Computed values

With r2SCAN, we obtain for Sr2La2CoW2O12 in R-3m, rhombohedral a largest spin moment on one atom of 2.666 μB. Calculations on FePd2Cu intermetallic in I4/mmm, tetragonal (spins parallel) with WC yield a largest spin moment on one atom of 3.158 μB. Calculations on C14H24N2NiO15P4 in C2/c, monoclinic (at 4 GPa) with LDA+U yield a largest spin moment on one atom of 1.711 μB. Calculations on nickel vanadium tantalum oxide (Ni2VTaO6) in R3, rhombohedral with AM05 yield a largest spin moment on one atom of 1.488 μB. Calculations on SrNiYTaO6 in F-43m, cubic with r2SCAN yield a largest spin moment on one atom of 1.666 μB. Calculations on Ni2SiO4 in Fd-3m, cubic (+2% biaxial strain in the (001) plane) with r2SCAN+rVV10 yield a largest spin moment on one atom of 1.668 μB. As measured, unstrained Ni2SiO4 (Pnma) has an ordered moment of 2.08 μB (for Ni, 2 K, neutron powder diffraction). With r2SCAN, we obtain for H4NiO2Br2 in C2/m a largest spin moment on one atom of 1.647 μB. With HSE06, we obtain for chromium oxide (CrO) in P42/mmc, tetragonal (-1.6% biaxial strain in the (001) plane) a largest spin moment on one atom of 3.398 μB. With HSE06+D3(BJ), we obtain for VW3Se6Te2 in P-6m2, hexagonal a largest spin moment on one atom of 1.263 μB. Calculations on silver chromium tantalum sulfide (Ag2Cr3TaS8) in R-3m, rhombohedral (spins parallel) with WC yield a largest spin moment on one atom of 2.729 μB. With PBEsol, we obtain for Ba2VO3H in Immm, orthorhombic (remark: doubtful: two programs disagree under PBEsol) a largest spin moment on one atom of 1.270 μB. Calculations on chromium tin oxide (CrSn2O6) in P42/mnm, tetragonal (-1.6% uniaxial strain along [110]) with HSE06 yield a largest spin moment on one atom of 2.061 μB.